| Compound | Symmetry | Case | Functional | Remark | Result | measured |
|---|---|---|---|---|---|---|
| rock-salt CdS | Fm-3m | (111) surface, ending in half a plane of S over Cd, from the bulk band edges | DFT (r2SCAN) | - | E_vac − E_CBM 6.01 eV | CdS (P63mc): electron affinity = 4.8 eV (single crystal, photoemission) |
| monoclinic HfO2 | P21/c | F on O's site next to S on O's site | hybrid DFT (HSE06) | a level of F_O–S_O may be missing | complex binding energy for EF at midgap (positive means attraction) 0.29 eV; complex binding energy for EF at the CBM (positive means attraction) 0.68 eV; complex binding energy for neutral pair from neutral constituents (positive means attraction) 0.43 eV | - |
| Zn4V2O9 | P21 | Zn on V's site, site 2a at 0.14 0.17 0.0 | r2SCAN with HSE06 band edges | - | number of unpaired electrons (q = +2) 3; number of unpaired electrons (q = +1) 0.00; number of unpaired electrons (q = 0) 1; number of unpaired electrons (q = -2) 1; number of unpaired electrons (q = -3) 0.00 | - |
| rutile SnO2 | P42/mnm | Sb on Sn's site next to Ta on Sn's site | hybrid DFT (HSE06) | at or just beyond a band edge in HSE06 | transition level ε(0/+2) measured from the VBM 2.99 eV; transition level ε(0/+2) measured down from the CBM -0.15 eV | - |